First-principles data

Compound & Space group & System & observed & Functional & Remark & Calculated E$_{g}$ (direct) [eV] \\
\hline
trigonal Zn$_{3}$S$_{2}$Se(11$\bar{2}$0) surface & P3m1 & slab thickness = 5.8 Å & - & PBE0@PBE & - & 4.154 \\
Sb2Se3 & Pnma & sheet, 2 layers & bulk Sb2Se3 (orthorhombic, Pnma): smallest direct gap = 1.17 eV (298 K) & PBE0@PBE & - & 1.960 \\
trigonal BaCd$_{2}$P$_{2}$(10$\bar{1}$1) surface & P$\bar{3}$m1 & slab thickness = 3.4 Å & bulk BaCd2P2 (P-3m1): band gap = 1.51 eV (extrapolated with Varshni's formula, for 0 K, by photoluminescence) & PBE0@PBE & - & 2.433 \\
norsethite BaMgC$_{2}$O$_{6}$(11$\bar{2}$0) surface & R$\bar{3}$m & slab thickness = 5.0 Å & - & HSE06@PBE & - & 5.761 \\
rhombohedral potassium hexafluorobromate(V) & R$\bar{3}$ & (11$\bar{2}$0) face, slab thickness = 11.3 Å & - & HSE06@PBE & - & 5.073 \\
cubic stannic sulfide & Fd$\bar{3}$m & - & SnS2 (P-3m1): smallest direct gap = 2.88 eV (optical measurement) & HSE06@PBE & - & 2.086 \\
monoclinic ordered SnS$_{1.5}$Se$_{0.5}$ & Cm & free-standing 2D crystal, thickness 1 layer & - & DFT (LDA) & - & 1.132 \\
TiO2 & Pnma & - & TiO2 (anatase, I41/amd): smallest direct gap = 3.5 eV & DFT-HSE06 & - & 4.902 \\
In4Te2SeS & Cm & - & - & DFT (LDA) & doubtful: the gap is so narrow that the bands may be crossed or inverted & 0.200 \\
Ga2AlAsSb2 & P3m1 & (11-20) surface, 4.2 Å film & - & DFT-r2SCAN & - & 1.797 \\
caesium hexachlorogermanate & - & (111) thin film, ~11 Å thick, outermost Cs replaced by Cu & - & DFT-PBEsol & doubtful: the gap is so narrow that the bands may be crossed or inverted & 0.116 \\
hexagonal boron nitride & P$\bar{6}$m2 & free-standing 2D crystal, 4 ML & BN (hexagonal (layered), P63/mmc): smallest direct gap = 6.42 eV (film, 300 K, photocurrent excitation spectroscopy) & revPBE & - & 4.482 \\
hexagonal-diamond Ge & P63/mmc & (11-20) surface, 6.0 Å film, hydrogen-capped & - & DFT-PBE & - & 2.071 \\
monoclinic ordered GaP$_{0.5}$As$_{0.5}$ & C2/m & - & GaP0.5As0.5 (alloy, F-43m): smallest direct gap = 2.04 eV (polycrystal, 1e+17 carriers per cm³, 300 K, electroreflectance) & HSE06@PBE & - & 1.272 \\
tetragonal Rb$_{3}$BrI$_{2}$(110) surface & P4/mmm & slab thickness = 12.1 Å & - & HSE06@PBE & - & 4.325 \\
Al2SeS & R3m & sheet, 4 layers & - & HSE06+D3(BJ) & - & 3.168 \\
CuPt-ordered Ga2AsSb & R3m & (11-20) surface, 8.3 Å film & bulk GaAs0.5Sb0.5 (alloy, F-43m): band gap = 0.81 eV & PBE+D3(BJ) & - & 0.933 \\
ZrNCl & R-3m & - & smallest direct gap = 3.4 eV (at an unstated temperature, by optical absorption) & r2SCAN+rVV10 & - & 2.447 \\
monoclinic Ga$_{6}$PAs$_{5}$(010) surface & Cm & slab thickness = 12.1 Å & - & HSE06@PBE & - & 1.647 \\
monoclinic ordered Sb$_{2}$Se$_{1.5}$Te$_{1.5}$ & Cm & free-standing 2D crystal, 2 ML & - & HSE06+D3(BJ) & - & 0.573 \\
trigonal Ga$_{2}$SiTe(11$\bar{2}$0) surface & P3m1 & slab thickness = 4.1 Å & - & HSE06+D3(BJ) & - & 2.192 \\
tetragonal Ca$_{4}$P$_{2}$O & I4/mmm & - & - & DFT-HSE06 & - & 2.309 \\
α-tellurium(IV) oxide(001) surface & P4$_{1}$2$_{1}$2 & slab thickness = 7.4 Å & bulk TeO2 (alpha-TeO2 (paratellurite), P41212): smallest direct gap = 3.79 eV (powder, diffuse reflectance spectroscopy) & DFT-PBEsol & - & 3.324 \\
monoclinic SbAsO$_{4}$ & P2$_{1}$/m & - & - & HSE06@PBE & - & 4.803 \\